First-principles data

With HSEsol, we obtain for a (1 1 0)-oriented orthorhombic Al2CuPd2Y3Mg surface in Amm2 (7.5 Å film) a calculated band gap of 0.00 eV.

Calculations on a (0 0 1)-oriented orthorhombic In2Mg2Ca3 surface in Immm (10.5 Å film) with GGA-PBEsol yield a calculated band gap of 0.00 eV.

Calculations on the (100) surface of Ag3Sn in Imm2 (9.4 Å film) with HSE yield a calculated band gap of 0.00 eV. Experimentally, bulk Ag3Sn (Pmmn) has a band gap of 0 eV (a metal, no gap).

Calculations on a 2D sheet of orthorhombic ordered W0.5Mo0.5SSe in Pmc21 (1 layer) with HSE12 yield a calculated band gap of 2.23 eV. In experiments on W0.5Mo0.5SSe (alloy, P63/mmc), the optical gap is 1.74 eV (nanostructure, UV-Vis absorbance).

Calculations on monoclinic CuAg in P21/m with r²SCAN yield a calculated band gap of 0.00 eV.

With r²SCAN, we obtain for a (11-20)-oriented hexagonal PdScSi surface in P-6m2 (6.3 Å film) a calculated band gap of 0.00 eV. When bulk PdScSi (Pnma) is measured, the band gap is 0 eV (a metal, no gap).

With HISS, we obtain for tetragonal ordered Sr0.8Ca0.2S in I4/mmm a calculated band gap of 3.89 eV.

Calculations on V2Ni8AlGa in P-1 with BEEF-vdW yield a calculated band gap of 0.00 eV.

Calculations on orthorhombic Ir2Zr2Ca in Fmmm with DFT-LDA yield a calculated band gap of 0.00 eV.

Calculations on rhombohedral SnAu3Rb in R3m with HSE yield a calculated band gap of 0.21 eV.

Calculations on trigonal Cu2Au3 in P-3m1 with GGA-PBEsol yield a calculated band gap of 0.00 eV.

With HSE, we obtain for cubic AlNaFr2Cl6 in Fm-3m a calculated band gap of 5.39 eV.

Calculations on a (1 1 0)-oriented monoclinic ZnCaP surface in C2/m (3.7 Å film) with HSE yield a calculated band gap of 1.14 eV.

Calculations on a (0 1 0)-oriented monoclinic W3Ta4 surface in Cm (8.0 Å film) with r2SCAN+SOC yield a calculated band gap of 0.00 eV.

With GGA-PBEsol, we obtain for a (11-20)-oriented trigonal WNb2ZrN4 surface in P3m1 (4.5 Å film) a calculated band gap of 0.00 eV.

With HSE12s, we obtain for a (1 1 0)-oriented tetragonal Al4Ni3Ru2Ti surface in P4mm (8.4 Å film) a calculated band gap of 0.00 eV.